Benchmark for KCoO2 (P4/nmm)

### Density
| source | value | notes |
|---|---|---|
| HSE06 hybrid DFT | 3.75 g/cm³ | calculated |
| r2SCAN+U | 3.78 g/cm³ | calculated |
| DFT (PBE) | 3.68 g/cm³ | calculated |
| r2SCAN+rVV10 | 3.87 g/cm³ | calculated |
| r2SCAN meta-GGA | 3.81 g/cm³ | calculated |
| r2SCAN+U+rVV10 | 3.84 g/cm³ | calculated |
| measured | 3.65 g/cm³ | tetragonal, powder, directly measured, not X-ray density |

### Volume
| source | value | notes |
|---|---|---|
| r2SCAN+U+rVV10 | 14.05 Å³/atom | calculated |
| HSE06 hybrid DFT | 14.38 Å³/atom | calculated |
| r2SCAN+rVV10 | 13.95 Å³/atom | calculated |
| DFT (PBE) | 14.66 Å³/atom | calculated |
| r2SCAN meta-GGA | 14.17 Å³/atom | calculated |
| r2SCAN+U | 14.27 Å³/atom | calculated |
| measured | 14.36 Å³/atom | diffraction |